Calculations on layered perovskite SRO214 [I4/mmm] (-3% (001) biaxial strain) with CHGNet 0.3.0 (machine-learned potential) yield a volume of 13.6 Å³ per atom. In the lab, unstrained Sr2RuO4 (I4/mmm) shows a volume of 13.55 Å³/atom (100 K, diffraction). Calculations on rhombohedral MoHfLiNaO6 [R3] with PBEsol yield a volume of 11.4 Å³ per atom. With PBE, we obtain for cubic Ga4N [Pm-3m] a volume of 16.7 Å³ per atom. With PBEsol, we obtain for rhombohedral Hf2CN [R-3m] (-0.5% (0001) biaxial strain) a volume of 11.7 Å³ per atom. With PBEsol, we obtain for monoclinic InB3Al2N6 [Cm] a volume of 9.0 Å³ per atom. With PBEsol, we obtain for orthorhombic PtZrSi2 [Pmn2_1] (+1.5% (001) biaxial strain) a volume of 15.7 Å³ per atom. Calculations on Mo3TiS8 [P-6m2] with GFN1-xTB (tight binding) (remark: doubtful: it relaxed to a cell whose proportions differ from the given one's by over 8%) yield a volume of 17.8 Å³ per atom. With optB88-vdW, we obtain for orthorhombic PdPtGe2 [Pmc2_1] a volume of 17.0 Å³ per atom. With PBEsol, we obtain for TiMoCN [Cm] a volume of 10.6 Å³ per atom. Calculations on Bi2O2S [I4/mmm] with CHGNet 0.3.0 (machine-learned potential) yield a volume of 18.2 Å³ per atom. With PBEsol, we obtain for monoclinic NbLaBa2O6 [C2/m] (-2% (100) biaxial strain) a volume of 15.5 Å³ per atom. In the lab, unstrained NbLaBa2O6 (C2/m) shows a volume of 16.10 Å³/atom (diffraction). Calculations on gallium monophosphide (GaP) with PET-MAD-S 1.6 (machine-learned potential) yield a volume of 20.2 Å³ per atom. In the lab, it shows a volume of 20.24 Å³/atom (diffraction). With PET-OMAD-S (machine-learned potential), we obtain for trigonal Zn2STe [P3m1] a volume of 23.5 Å³ per atom. With PBE, we obtain for FeCoPtNi [Pmmm] a volume of 12.5 Å³ per atom. Calculations on trigonal Zn3S2Se [P3m1] with Stillinger-Weber (force field) yield a volume of 20.9 Å³ per atom. With PET-OMAD-S (machine-learned potential), we obtain for trigonal cadmium metaarsenate (CdAs2O6) [P-31m] (+2% (0001) biaxial strain) a volume of 11.6 Å³ per atom. Experiment gives unstrained CdAs2O6 (P-31m) a volume of 10.91 Å³/atom (293 K, diffraction). Calculations on orthorhombic TiZrCa2O6 [Pmm2] with SevenNet-l3i5 (machine-learned potential) (remark: doubtful: it relaxed to a cell whose proportions differ from the given one's by over 8%) yield a volume of 14.0 Å³ per atom. Calculations on rhombohedral AlInSc2O6 [R3] (-1% (0001) biaxial strain) with PBEsol yield a volume of 10.9 Å³ per atom. Calculations on WReSe4 [Cm] (+0.8% biaxial strain in the (100) plane) with PBE+D3(BJ) yield a volume of 19.9 Å³ per atom. With PBE, we obtain for tetragonal AuCsI3 (-2.4% (100) biaxial strain) a volume of 43.6 Å³ per atom. As measured, unstrained AuCsI3 (I4/mmm) has a volume of 41.49 Å³/atom (297 K, diffraction). Calculations on ferroelectric lithium metatantalate (-1.6% [0001] uniaxial strain) with r2SCAN+SOC yield a volume of 10.4 Å³ per atom. As measured, unstrained LiTaO3 (R3c) has a volume of 10.57 Å³/atom (293 K, diffraction). Calculations on tetragonal Tl2ClBr [P4mm] with PBE yield a volume of 31.3 Å³ per atom. With SevenNet-0 (machine-learned potential), we obtain for Na2PrTe2F [Cmmm] a volume of 32.0 Å³ per atom. With PBEsol, we obtain for tetragonal HfBa2O4 [I4/mmm] a volume of 16.5 Å³ per atom.